Computed values

We ran r²SCANh on Sr$_2$(VO)$_3$(SeO$_3$)$_5$ (Pnma) and found that its enthalpy of formation is -1.86 eV atom⁻¹. When InBr (Cmcm) is calculated with BLYP (remark: it relaxed far from the starting structure), the enthalpy of formation is -0.87 eV atom⁻¹. Measurements on it find a formation enthalpy of -175 kJ/mol (298 K). When GdScO3 (Pnma) is calculated with LDA, the enthalpy of formation is -3.88 eV atom⁻¹. When CaTaO$_2$N (Pmc2$_1$) is calculated with r²SCAN+rVV10, corrected for spin-orbit coupling, the enthalpy of formation is -2.73 eV atom⁻¹. When B2 ScRu (Pm-3m) is calculated with SCAN, the enthalpy of formation is -0.61 eV atom⁻¹. When ScRu (Pm-3m) is measured, the formation enthalpy is -89 kJ/mol (powder, direct synthesis calorimetry). When BaCuTeF (P4/nmm) is calculated with HSE06+D3, the enthalpy of formation is -2.17 eV atom⁻¹. We ran r²SCAN on MnBr2 (P-3m1) and found that its enthalpy of formation is -1.24 eV atom⁻¹. Measurements on MnBr2 (P-3m1) find a formation enthalpy of -92 kcal/mol (298 K, from Mn(s) and liquid Br2, evaluated from literature data). We ran optB86b-vdW on cubic perovskite KTaO$_3$ and found that its enthalpy of formation is -2.87 eV atom⁻¹. When it is measured, the formation enthalpy is -1408 kJ/mol (perovskite, powder, calorimetry). When α-P$_4$S$_3$ (Pnma) is calculated with optB86b-vdW, the enthalpy of formation is -0.13 eV atom⁻¹. When it is measured, the formation enthalpy is -154.2 kJ/mol (298 K). We ran SCAN on γ-InSe and found that its enthalpy of formation is -0.63 eV atom⁻¹. As measured, InSe (R3m) has a formation enthalpy of -118 kJ/mol, or -0.6115 eV/atom (rhombohedral, 298 K). We ran r²SCAN+rVV10 on Rb3Nb2AsSe11 (Cc) and found that its enthalpy of formation is -0.87 eV atom⁻¹. When L12 TaRh$_3$ is calculated with HSE06, corrected for spin-orbit coupling, the enthalpy of formation is -0.81 eV atom⁻¹.